First-principles data

Calculations on TaMo (No. 65) with PW91 yield a N(E) within ~0.2 eV of E<sub>F</sub> of 0.717 states/eV per atom and an average v<sub>F</sub> of 6.533 10⁵ m/s.
Calculations on BaSrHf2O6 (P4/mmm) (under biaxial strain of +3% in the (001) plane, other dimensions fixed) with GGA-PBEsol (remark: doubtful) yield an energy relative to the unstrained structure of 30.65 meV per atom.
Calculations on Al<sub>2</sub>Cu (No. 139) (ε_[100] = +2%, uniaxial) with GGA-PBEsol (remark: doubtful) yield an energy relative to the unstrained structure of 2.273 meV per atom.
With GGA-PBE, we obtain for NaLiTaNbO6 (R3) a ρ of 5.682 g/cm^3, a mean NN distance of 1.983 angstrom, an a-axis length of 5.389 angstrom, a c lattice constant of 13.94 angstrom and an average nearest-neighbor distance at the 12-coordinate Na site of 2.793 angstrom.
Calculations on zinc-blende BP (No. 216) with CHGNet 0.3.0 (machine-learned potential) yield an average volume per atom of 11.7 Å^3/atom. In the lab, BP (F-43m) shows a volume of 11.77 Å³/atom (diffraction).
Calculations on Pb<sub>2</sub>ZrSnO<sub>6</sub> (No. 25) with r²SCAN yield an electron effective mass m* of 0.35 mₑ.
Calculations on CaZnO<sub>2</sub> (No. 166) (R3m site ordering, fraction of unlike pairs = 50%) with LDA yield a calculated bandgap of 2.65 eV.
With GGA-PBE, we obtain for Cd2SSe (R3m) an average volume per atom of 28.0 Å^3/atom.
Calculations on WP2 (Cmc21) (-1% biaxial strain in the (100) plane) with CHGNet 0.3.0 (machine-learned potential) yield an average volume per atom of 14.9 Å^3/atom. Experiment gives unstrained WP2 (Cmc21) a volume of 14.64 Å³/atom (diffraction).
With MACE-MPA-0 (machine-learned potential), we obtain for Ga<sub>2</sub>AlP<sub>3</sub> (No. 119) (biaxially strained by +1.5% in the (001) plane) an energy relative to the unstrained structure of 3.377 meV per atom and an avg. in-plane stress (+ = tension) of 1.720 GPa.
Calculations on Zn<sub>2</sub>SnSiO<sub>6</sub> (No. 146) (biaxially strained by +1% in the (0001) plane) with rigid-ion Morse (force field) yield an energy relative to the unstrained structure of 2.669 meV per atom and an avg. in-plane stress (+ = tension) of 4.144 GPa.
With r²SCAN, we obtain for ZrHfN2 (P4/mmm) a C<sub>13</sub> of 111.5 GPa, a C<sub>33</sub> of 591.0 GPa, a C<sub>44</sub> of 124.9 GPa, a VRH Poisson's ratio of 0.250, a longitudinal sound velocity v<sub>l</sub> (polycrystalline) of 6.855 km/s and a transverse acoustic velocity v<sub>T</sub> in polycrystalline form of 3.957 km/s.
With r²SCAN, we obtain for HfTi<sub>2</sub>TaSi<sub>4</sub> (No. 47) (at 4 gigapascals) an a-axis length of 3.622 angstrom, a lattice parameter b of 4.465 angstrom, a c lattice constant of 7.496 angstrom, a ρ of 7.775 g/cm^3, a mean NN distance of 2.582 angstrom and a shortest Si–neighbor distance in the first coordination shell of 2.549 angstrom.
Calculations on ordered Cd<sub>0.25</sub>Zn<sub>0.75</sub>O (No. 8) with GGA-PBEsol yield an average nearest-neighbor distance at the 4-coordinate Cd site of 2.160 angstrom.
With GGA-PBE, we obtain for RuIr2Co (C2/m) (+1.6% biaxial strain in the (001) plane) an average volume per atom of 13.8 Å^3/atom.
Calculations on WS<sub>2</sub> (No. 62) with rVV10 yield a calculated bandgap of 0.00 eV. Experiment gives WS2 (P63/mmc) a band gap of 1.4 eV (indirect, bulk).